Q: What does LDA give for a sheet of Ge2SSe [P21/m] (number of layers: 4)?
A: The ionization potential is 4.93 eV.
Experimentally, Ge2SSe (alloy, Pnma) has an ionisation energy of 5.6 eV (XPS).

Q: What does PBE give for the ScAlO3(100) surface [C2/m] (film thickness 18.5 Å)?
A: The ionization potential is 6.49 eV.

Q: What does PBEsol give for the AlTaO4(001) surface [C2/m] (film thickness 6.1 Å)?
A: The ionization potential is 6.88 eV.

Q: What does LDA give for the TiPtSiGe(100) surface [Pmn21] (film thickness 3.7 Å)?
A: The ionization potential is 4.38 eV.

Task: estimate the PBE+rVV10L result for a sheet of PtSSe [P21/m] (1-layer-thick film).
Answer: ionization potential 5.91 eV

Q: What does r²SCAN give for the Y2ScAlO6(11-20) surface [P-6m2] (film thickness 7.0 Å)?
A: The ionization potential is 5.33 eV.

Task: estimate the PBE result for the 2H delafossite CuGaO2(11-20) surface (film thickness 6.0 Å).
Answer: ionization potential 4.92 eV

Q: What does PW91 give for the In3PAs2(100) surface [Imm2] (film thickness 8.5 Å)?
A: The ionization potential is 4.95 eV.

Q: What does r²SCAN give for the Zn5S2Te3(11-20) surface [R3m] (film thickness 8.2 Å)?
A: The ionization potential is 5.69 eV.

Task: estimate the PBE result for a sheet of LiOH [P4/nmm] (number of layers: 3).
Answer: ionization potential 4.63 eV

Q: What does PBEsol+D3 give for the CdZn2O3(11-20) surface [P3m1] (film thickness 8.4 Å)?
A: The ionization potential is 5.72 eV.

Q: What does rev-vdW-DF2 give for a sheet of GeSb2Se2Te2 [R3m] (1-layer-thick film) (remark: doubtful)?
A: The ionization potential is 4.84 eV.